DFT results

formula & symmetry & case & functional & remark & result & experimental value \\
\hline
HfSiC2 & R3m & - & PET-OMat-S (machine-learned potential) & - & shear modulus (Hill average) 54.18 GPa; Young's modulus (Hill average) 146.0 GPa; elastic constant C11 273.4 GPa; elastic constant C12 86.24 GPa; elastic constant C13 95.58 GPa; elastic constant C33 343.9 GPa & - \\
LaSi$_2$Zn$_2$ & Imm2 & - & PET-MAD-S 1.6 (machine-learned potential) & - & shear modulus (Hill average) 40.62 GPa; Young's modulus (Hill average) 105.4 GPa & - \\
AgCl$_2$Cu & P4/mmm & - & PBEsol & - & shear modulus (Hill average) 8.09 GPa; Young's modulus (Hill average) 23.27 GPa; elastic constant C11 73.64 GPa; elastic constant C12 62.24 GPa; elastic constant C13 55.06 GPa; elastic constant C33 81.31 GPa & - \\
F$_5$Li$_2$OSb & P3$_1$ & - & SevenNet-l3i5+D3(BJ) (machine-learned potential) & - & shear modulus (Hill average) 34.23 GPa; Young's modulus (Hill average) 84.65 GPa; elastic constant C11 92.11 GPa; elastic constant C12 28.08 GPa; elastic constant C13 33.83 GPa; elastic constant C33 109.1 GPa & - \\
HfMg$_2$O$_6$Si & R3 & at the lattice parameters of Mg$_2$TiSiO$_6$ & PBE & - & shear modulus (Hill average) 98.70 GPa; Young's modulus (Hill average) 252.6 GPa; elastic constant C11 381.0 GPa; elastic constant C12 179.8 GPa; elastic constant C13 97.16 GPa & - \\
Cu$_3$GaIn$_2$Se$_6$ & P-4m2 & - & SevenNet-0 (machine-learned potential) & - & shear modulus (Hill average) 16.20 GPa; Young's modulus (Hill average) 44.02 GPa; elastic constant C11 80.57 GPa; elastic constant C12 31.87 GPa; elastic constant C13 43.95 GPa; elastic constant C33 66.22 GPa & - \\
Ge5Si9 & R3m & - & PET-MAD-S 1.6 (machine-learned potential) & - & shear modulus (Hill average) 50.27 GPa; Young's modulus (Hill average) 125.0 GPa; elastic constant C11 156.1 GPa; elastic constant C12 48.47 GPa; elastic constant C13 39.21 GPa; elastic constant C33 163.0 GPa & - \\
cubic nickel(II) oxide & - & - & rigid-ion Morse (force field) & not the ground state & shear modulus (Hill average) 116.0 GPa; Young's modulus (Hill average) 290.1 GPa; elastic constant C11 346.6 GPa; elastic constant C12 116.8 GPa; elastic constant C44 116.8 GPa; Poisson's ratio (Hill average) 0.250 & shear modulus 84 GPa (298 K, fully dense), Young's modulus 231.9 GPa (single crystal, 298 K), C11 270 GPa, C12 125 GPa, C44 105 GPa (NaCl-type, 296 K), Poisson's ratio 0.28 (single crystal, 298 K) \\
w-indium nitride & - & - & GFN1-xTB (tight binding) & - & shear modulus (Hill average) 28.57 GPa; Young's modulus (Hill average) 76.25 GPa; elastic constant C11 118.8 GPa; elastic constant C12 56.97 GPa; elastic constant C13 52.35 GPa; elastic constant C33 131.1 GPa & C12 104 GPa (wurtzite, 300 K); InN (P63mc): C11 225 GPa (film, grazing-incidence inelastic x-ray scattering), C13 108 GPa (film, grazing-incidence inelastic x-ray scattering), C33 265 GPa (film, grazing-incidence inelastic x-ray scattering) \\
ordered Hg$_{0.5}$Zn$_{0.5}$Se$_{0.5}$Te$_{0.5}$ & P3m1 & - & PBEsol & - & shear modulus (Hill average) 16.55 GPa; Young's modulus (Hill average) 44.53 GPa; elastic constant C11 66.36 GPa; elastic constant C12 37.21 GPa; elastic constant C13 33.39 GPa; elastic constant C33 93.16 GPa & - \\
Hg$_6$S$_5$Se & P-4m2 & at the lattice parameters of Cd$_6$S$_5$Se & PBEsol & doubtful & shear modulus (Hill average) 12.58 GPa; Young's modulus (Hill average) 35.51 GPa; elastic constant C11 90.54 GPa; elastic constant C12 48.00 GPa; elastic constant C13 62.16 GPa; elastic constant C33 75.24 GPa & - \\
ordered Ta$_{0.4}$Nb$_{0.6}$N & R-3m & - & PET-OMat-S (machine-learned potential) & - & shear modulus (Hill average) 67.49 GPa; Young's modulus (Hill average) 187.4 GPa; elastic constant C11 376.5 GPa; elastic constant C12 216.6 GPa; elastic constant C13 258.1 GPa; elastic constant C33 300.3 GPa & - \\